- calcium carbonate (Pnma): PBEsol calculated smallest direct gap 4.751 eV
- Hf3ZrO8 (P1), +0.75% biaxial strain in the (001) plane: HSE06@PBE calculated smallest direct gap 6.339 eV
- GaN₆Sc₄Y (Cm): PBEsol calculated smallest direct gap 0.405 eV
- monoclinic LiO₂Y: GLLB-SC calculated smallest direct gap 7.647 eV
- O₅TiW (I4mm): B3LYP calculated smallest direct gap 2.219 eV
- Al₂GaN₄Sc (Pm), +1.5% biaxial strain parallel to (010): PBEsol calculated smallest direct gap 3.178 eV
- GeHf₂O₈Zr (Pmm2): HSEsol calculated smallest direct gap 2.152 eV
- Al₄As₂PSb (Pmm2): PBE calculated smallest direct gap 0.955 eV
- Ga₂InP₃ (I4̄m2): GW (G₀W₀@PBE) calculated smallest direct gap 1.910 eV
- O₆SiSnZn₂ (R3), +1.12% shear deformation between [0001] and [11̄00]: optB88-vdW calculated smallest direct gap 1.724 eV
- InGaN2 (Pmn21), +2% biaxial strain in the (001) plane, other dimensions held: PBE0@PBE calculated smallest direct gap 1.748 eV [lab value: In0.5Ga0.5N (alloy, wurtzite, P63mc): band gap 1.75 eV (film, 295 K, optical absorption)]
- cubic barium zirconate, relaxed from orthorhombic Amm2: HSE06@PBE calculated smallest direct gap 5.233 eV [lab value: smallest direct gap 4.89 eV (cubic perovskite, UV-visible transmittance)]
- beta-NaFeO2-type magnesium tin nitride: HSE06@PBE calculated smallest direct gap 2.208 eV [lab value: MgSnN2 (alloy, Fm-3m): band gap 2.3 eV]
- HfO₄Zr (P4̄m2): rSCAN calculated smallest direct gap 4.834 eV
- Cd3SeTe2 (P3m1), -3.6% uniaxial strain along [0001], other dimensions held: HSE06@PBE calculated smallest direct gap 1.179 eV
- InSbTe₃, nanosheet, uniaxial Δa/a_0 = -2%, with a the shortest lattice vector: PBEsol (remark: doubtful: the cells may differ in a second way, such as a distortion that only some of them made, so their differences needn't come from the stated change) calculated smallest direct gap 0.962 eV